First-principles data

intermetallic Ag<sub>6</sub>Cu (No. 148) by vdW-DF3-opt1 → volume 16.2 Å³/atom
RuSbP (No. 31) by r2SCAN → lattice constant a 3.067 Å, lattice constant b 5.558 Å, lattice constant c 6.304 Å, density 7.844 g/cm³, mean distance to the nearest neighbour 2.433 Å
SnIn<sub>4</sub>C<sub>2</sub>Te (No. 187) by r2SCAN → volume 20.2 Å³/atom
C<sub>2</sub>H<sub>6</sub>Zn (No. 14), P = 2 GPa by PET-OMat-S+D3(BJ) (machine-learned potential) (remark: without LO-TO splitting) → highest zone-center phonon frequency 3082 cm-1
WSSe (Pm), +2.25% uniaxial strain along [001], other dimensions held by GFN1-xTB (tight binding) (remark: doubtful: it relaxed to a cell whose proportions differ from the given one's by over 8%) → hole mass (harmonic mean over directions) 1.111 m_e, energy relative to the unstrained cell 2.015 meV/atom, uniaxial stress, positive in tension 1.496 GPa
Zn<sub>2</sub>Mg<sub>2</sub>S<sub>3</sub>Se (No. 160) by PBEsol+D3 → mean electron effective mass 0.18 m_e
Zr<sub>2</sub>Cu<sub>3</sub>AgSi<sub>4</sub> (zirconium copper silver silicide) (No. 21) by revTPSS (remark: doubtful: it includes the strain energy of another functional's geometry) → formation energy -0.46 eV/atom
Hg<sub>3</sub>ZnSe<sub>2</sub>Te<sub>2</sub> (No. 35) by PBEsol → volume 30.0 Å³/atom
alpha-Ga<sub>2</sub>O<sub>3</sub> (No. 167), (10-10) biaxial strain, ε = -1.2% by HSE06 → lattice constant c 13.30 Å, density 6.528 g/cm³, mean distance to the nearest neighbour 1.910 Å, shortest distance from O to its first shell of neighbours 1.906 Å, longest distance from O to its first shell of neighbours 2.090 Å, strain normal to the (10-10) plane 1.006 %; vs observed: unstrained Ga2O3 (alpha, R-3c): density = 6.44 g/cm³; unstrained Ga2O3 (corundum, R-3c): a = 4.982, c = 13.439 Å
MgPo (No. 216) by SCAN+rVV10 → mean electron effective mass 0.10 m_e
intermetallic Mn<sub>3</sub>Fe<sub>3</sub>PtCo (No. 99), (001) biaxial strain, ε = +1.5% by r2SCAN → net magnetic moment 2.45 μB/atom
Sc<sub>2</sub>Pt<sub>6</sub>B (scandium platinum boride) (No. 225) by PBEsol → density of states within about 0.2 eV of the Fermi level 0.721 states/eV per atom
intermetallic Al<sub>4</sub>Ir<sub>3</sub>RhCo<sub>2</sub> (No. 38) by PBEsol → density of states within about 0.2 eV of the Fermi level 0.740 states/eV per atom
H-phase AlTi<sub>2</sub>C by PBEsol → elastic constant C33 285.0 GPa, elastic constant C44 116.9 GPa, Poisson's ratio (Hill average) 0.175, longitudinal speed of sound in a polycrystal 8.648 km/s, transverse speed of sound in a polycrystal 5.425 km/s, elastic Debye temperature 744.8 K; vs observed: Poisson's ratio = 0.169 (300 K, resonant ultrasound spectroscopy), longitudinal speed of sound = 8.59 km/s (polycrystal, resonant ultrasound spectroscopy), transverse speed of sound = 5.298 km/s (polycrystal, ultrasonic speeds of sound), Debye temperature = 741 K (polycrystal, from elastic constants, resonant ultrasound spectroscopy)
TaSrNO<sub>2</sub> (No. 99) by HSE06 → density 7.768 g/cm³, mean distance to the nearest neighbour 2.078 Å, lattice constant a 3.965 Å, lattice constant c 4.277 Å, mean distance from the Sr site to its 8 nearest neighbours 2.753 Å
Cs2PbHfSe4 (P2/m) by PET-OMat-S (machine-learned potential) → shear modulus (Hill average) 19.35 GPa, Young's modulus (Hill average) 48.42 GPa, Poisson's ratio (Hill average) 0.251, longitudinal speed of sound in a polycrystal 3.096 km/s, transverse speed of sound in a polycrystal 1.785 km/s, elastic Debye temperature 183.8 K
TeAsI (No. 11), (100) biaxial strain, ε = -1.2% by PBEsol+D3(BJ) → calculated band gap 0.87 eV
CdCN2 (R-3m) by MACE-MPA-0 (machine-learned potential) → volume 13.8 Å³/atom; vs observed: volume = 13.10 Å³/atom (diffraction)
ordered Cd<sub>0.25</sub>Zn<sub>0.75</sub>O (No. 166), (0001) biaxial strain, ε = +2% by PBEsol+U → volume 10.7 Å³/atom
MnC₁₈N₅H₁₆O₄ (P1̄), +4.5% strain along [001], no Poisson relaxation by r2SCAN (remark: doubtful) → hole mass (harmonic mean over directions) 1.455 m_e
C<sub>34</sub>H<sub>44</sub> (No. 2), P = 0.5 GPa by BEEF-vdW → mean electron effective mass 4.70 m_e
PbCd<sub>6</sub>Te<sub>7</sub> (lead cadmium telluride) (No. 160) by PBEsol → hole mass (harmonic mean over directions) 0.297 m_e
CoPtNi<sub>2</sub>Si<sub>4</sub> (cobalt platinum nickel silicide) (No. 107), with the lattice vectors of CoPtNi<sub>2</sub>Al<sub>4</sub> by optB88-vdW → calculated band gap 0.00 eV
InAl<sub>5</sub>Rh<sub>2</sub>Y<sub>6</sub>Ge<sub>4</sub> (No. 38) by r2SCAN → volume 20.0 Å³/atom
HfZrIr2Co2In2 (P-4m2), -2.4% biaxial strain in the (001) plane by r2SCAN → density of states within about 0.2 eV of the Fermi level 0.313 states/eV per atom, spin polarisation near the Fermi level 78.19 %, largest spin moment on one atom 1.368 μB, orbital moment of the most magnetic element 0.031 μB, mean in-plane stress, positive in tension -5.171 GPa
CuAlS<sub>2</sub> (copper aluminum sulfide) (No. 1) by HSE06 → median energy of the optical transitions 7.389 eV
PdFeCl<sub>4</sub> (palladium iron chloride) (No. 82), FM configuration by sX-LDA → largest spin moment on one atom 4.372 μB
Fe3PdNi12 (P4/mmm), +1.5% shear strain between [001] and [110] by r2SCAN → density of states within about 0.4 eV of the Fermi level 0.739 states/eV per atom, spin polarisation near the Fermi level -61.52 %, largest spin moment on one atom 3.133 μB
Zn<sub>3</sub>SiGe<sub>2</sub>C<sub>3</sub>S<sub>3</sub> (No. 157), 33% unlike-species pairs, P31m ordering by LDA (remark: doubtful: it includes the strain energy of another functional's geometry) → energy relative to the P31m order with 67% unlike pairs 5.109 meV/atom
lonsdaleite (C) by mBEEF → energy relative to the C2/m structure -190.2 meV/atom
K2NaP (P63/mmc) by BLYP+D3(BJ) → volume 27.9 Å³/atom
Zr2TiCo3Cu6 (Fmmm) by r2SCAN+rVV10 → calculated band gap 0.00 eV